## U2Pt2In (P4/mbm, No. 127)
PBEsol results
remark: not the ground state
lattice constant a: 7.693 Å
lattice constant c: 3.572 Å
density: 15.41 g/cm³
mean distance to the nearest neighbour: 2.838 Å
observed: a = 7.654, c = 3.725 Å (U3Si2 type)

## CuAgCdGeSe2Te2 (P1), -2% uniaxial strain along [010]
r2SCAN results
lattice constant a: 6.134 Å
lattice constant b: 5.984 Å
lattice constant c: 7.258 Å
density: 5.853 g/cm³
mean distance to the nearest neighbour: 2.510 Å
shortest distance from Ag to its first shell of neighbours: 2.620 Å

## Ga2S3 (gallium(III) sulfide) (I4_1md, No. 109), -1% uniaxial strain along [001]
HSE06 results
lattice constant a: 6.800 Å
lattice constant c: 10.60 Å
density: 3.193 g/cm³
mean distance to the nearest neighbour: 2.247 Å
shortest distance from S to its first shell of neighbours: 2.221 Å
longest distance from S to its first shell of neighbours: 2.341 Å
observed: unstrained Ga2S3 (monoclinic, Cc): density 3.7 g/cm³ (298 K)

## Mo2Re2S7Se (P3m1), at 2 GPa
r²SCAN+D3(BJ) results
lattice constant a: 3.164 Å
lattice constant c: 24.05 Å
density: 6.912 g/cm³
mean distance to the nearest neighbour: 2.399 Å
shortest distance from Re to its first shell of neighbours: 2.361 Å
longest distance from Re to its first shell of neighbours: 2.548 Å

## HfTaGe (P4/nmm), at 2.5 GPa
r2SCAN results
lattice constant a: 3.810 Å
lattice constant c: 7.412 Å
density: 13.34 g/cm³
mean distance to the nearest neighbour: 2.729 Å
shortest distance from Ge to its first shell of neighbours: 2.742 Å
longest distance from Ge to its first shell of neighbours: 2.788 Å

## ZrTa5B6 (C2/m, No. 12), +1% biaxial strain in the (001) plane
r2SCAN results
lattice constant a: 10.98 Å
lattice constant b: 3.307 Å
lattice constant c: 9.254 Å
density: 11.64 g/cm³
mean distance to the nearest neighbour: 2.297 Å
shortest distance from Ta to its first shell of neighbours: 2.267 Å

## Fe4Ti3Si (Im-3m, No. 229)
r2SCAN results
lattice constant a: 5.762 Å
density: 6.858 g/cm³
mean distance to the nearest neighbour: 2.495 Å
shortest distance from Ti to its first shell of neighbours: 2.495 Å
longest distance from Ti to its first shell of neighbours: 2.495 Å

## C32H16O6 (P2_1/c, No. 14), at 2 GPa
r²SCAN+D3(BJ) results
lattice constant a: 7.159 Å
lattice constant b: 6.846 Å
lattice constant c: 20.29 Å
density: 1.704 g/cm³
mean distance to the nearest neighbour: 1.178 Å
shortest distance from C to its first shell of neighbours: 1.078 Å

## Ag2Cu2AlInGa2Se4Te4 (C2, No. 5), -1% biaxial strain in the (100) plane
r2SCAN results
lattice constant a: 8.630 Å
lattice constant b: 11.71 Å
lattice constant c: 8.386 Å
density: 5.683 g/cm³
mean distance to the nearest neighbour: 2.510 Å
shortest distance from Ag to its first shell of neighbours: 2.630 Å

## C14 TiCr2 (P6_3/mmc, No. 194), -2% biaxial strain in the (0001) plane
r2SCAN results
lattice constant a: 4.758 Å
lattice constant c: 7.954 Å
density: 6.468 g/cm³
mean distance to the nearest neighbour: 2.500 Å
shortest distance from Ti to its first shell of neighbours: 2.789 Å
longest distance from Ti to its first shell of neighbours: 3.012 Å
observed: unstrained TiCr2 (MgZn2 type, P63/mmc): a = 4.921, c = 7.984 Å (high-temperature modification)

## NiRh2S4 (Fd-3m, No. 227)
PBEsol results
lattice constant a: 9.580 Å
density: 5.934 g/cm³
mean distance to the nearest neighbour: 2.211 Å
observed: a = 9.64 Å (spinel, impure sample)

## La4Sn2O (I4/mmm)
r2SCAN results
lattice constant a: 4.867 Å
lattice constant c: 17.65 Å
density: 6.428 g/cm³
mean distance to the nearest neighbour: 2.866 Å

## tetragonal lithium lutetium fluoride
r2SCAN results
lattice constant a: 5.109 Å
lattice constant c: 10.54 Å
density: 6.227 g/cm³
mean distance to the nearest neighbour: 1.932 Å
observed: a = 5.132, c = 10.59 Å (scheelite type), density 6.186 g/cm³ (scheelite, 300 K)

## Ti2IrPtNi2Al2 (P-4m2, No. 115)
r2SCAN results
lattice constant a: 4.275 Å
lattice constant c: 5.997 Å
density: 9.912 g/cm³
mean distance to the nearest neighbour: 2.604 Å

## montroydite (mercuric oxide)
rev-vdW-DF2 results
lattice constant a: 6.725 Å
density: 10.79 g/cm³
observed: a = 6.613, b = 5.521, c = 3.522 Å (diffraction, on the paper's own axes), density 11.14 g/cm³ (montroydite, orthorhombic)

## Ti2NbSiGe5 (C2, No. 5), at 4 GPa
r2SCAN results
lattice constant a: 4.857 Å
lattice constant b: 8.391 Å
lattice constant c: 6.706 Å
density: 7.046 g/cm³
mean distance to the nearest neighbour: 2.621 Å
shortest distance from Ge to its first shell of neighbours: 2.598 Å

## rocksalt tin telluride (Fm-3m, No. 225), +0.5% uniaxial strain along [111]
r2SCAN results
lattice constant a: 6.380 Å
density: 6.301 g/cm³
mean distance to the nearest neighbour: 3.190 Å
shortest distance from Te to its first shell of neighbours: 3.190 Å
longest distance from Te to its first shell of neighbours: 3.190 Å
mean transverse strain: -0.159 %
observed: unstrained SnTe (Fm-3m): a = 6.318 Å, density 6.45 g/cm³ (298 K)

## Mg2Cu3SbO6 (R-3c, No. 167)
r2SCAN results
lattice constant a: 5.341 Å
lattice constant c: 34.46 Å
density: 5.349 g/cm³
mean distance to the nearest neighbour: 1.898 Å
shortest distance from Cu to its first shell of neighbours: 1.846 Å
longest distance from Cu to its first shell of neighbours: 1.846 Å
observed: a = 5.344, c = 34.327 Å

## ScInS3 (Cmc2_1, No. 36)
r²SCAN+D3(BJ) results
lattice constant a: 3.869 Å
lattice constant b: 18.99 Å
lattice constant c: 6.326 Å
density: 3.659 g/cm³
mean distance to the nearest neighbour: 2.470 Å

## Sr3HfTiO7 (I4mm), +1.5% biaxial strain in the (110) plane
r2SCAN results
lattice constant a: 4.028 Å
lattice constant c: 20.89 Å
density: 5.893 g/cm³
mean distance to the nearest neighbour: 2.152 Å
shortest distance from Ti to its first shell of neighbours: 1.938 Å
longest distance from Ti to its first shell of neighbours: 2.015 Å

## Hf2Sn (I4/mmm), +3% biaxial strain in the (001) plane
r2SCAN results
lattice constant a: 3.773 Å
lattice constant c: 9.485 Å
density: 11.70 g/cm³
mean distance to the nearest neighbour: 3.090 Å
shortest distance from Sn to its first shell of neighbours: 3.090 Å
longest distance from Sn to its first shell of neighbours: 3.773 Å

## ZrSn2S6 (P-31m, No. 162), P-31m order with 67% unlike pairs
HSE06+D3 results
lattice constant a: 6.349 Å
lattice constant c: 6.117 Å
density: 4.051 g/cm³
mean distance to the nearest neighbour: 2.559 Å

## CuGeF6 (P-1, No. 2)
r2SCAN results
lattice constant a: 4.822 Å
lattice constant b: 4.926 Å
lattice constant c: 5.174 Å
density: 4.471 g/cm³
mean distance to the nearest neighbour: 1.821 Å

## NiIr2Se4 (C2/m, No. 12), -2.4% uniaxial strain along [001]
r2SCAN results
lattice constant a: 12.44 Å
lattice constant b: 3.765 Å
lattice constant c: 6.286 Å
density: 9.917 g/cm³
mean distance to the nearest neighbour: 2.475 Å
shortest distance from Ir to its first shell of neighbours: 2.465 Å

## NbFe2 (Fd-3m), no spin
PBEsol results
lattice constant a: 6.653 Å
density: 9.231 g/cm³
mean distance to the nearest neighbour: 2.487 Å

## PtNi2Sn4 (R-3m, No. 166)
r2SCAN results
lattice constant a: 4.161 Å
lattice constant c: 26.81 Å
density: 9.754 g/cm³
mean distance to the nearest neighbour: 2.629 Å

## Mg3ZnPb2S4Se2 (P1, No. 1), -1.5% biaxial strain in the (001) plane
HSE06 results
lattice constant a: 6.357 Å
lattice constant b: 7.345 Å
lattice constant c: 7.663 Å
density: 4.430 g/cm³
mean distance to the nearest neighbour: 2.491 Å
shortest distance from Mg to its first shell of neighbours: 2.406 Å

## HfTiSe4 (C2/m, No. 12)
r²SCAN+rVV10 results
lattice constant a: 13.81 Å
lattice constant b: 3.659 Å
lattice constant c: 6.333 Å
density: 6.329 g/cm³
mean distance to the nearest neighbour: 2.589 Å
β of the conventional cell: 117.2 °

## Ba2MnNbO6 (Fm-3m, No. 225), no spin
r2SCAN results
lattice constant a: 7.976 Å
density: 6.788 g/cm³
mean distance to the nearest neighbour: 2.149 Å

## C6H12N4O8Ge (P-1, No. 2)
rVV10 results
remark: doubtful
lattice constant a: 6.980 Å

## Ba3Ti2O7 (Imm2, No. 44), -2% biaxial strain in the (010) plane
r2SCAN results
lattice constant a: 3.921 Å
lattice constant b: 21.62 Å
lattice constant c: 3.958 Å
density: 6.132 g/cm³
mean distance to the nearest neighbour: 2.173 Å
shortest distance from Ba to its first shell of neighbours: 2.756 Å

## Ba5AgZn4 (P4/mmm, No. 123)
r2SCAN results
lattice constant a: 4.053 Å
lattice constant c: 20.66 Å
density: 5.166 g/cm³
mean distance to the nearest neighbour: 3.528 Å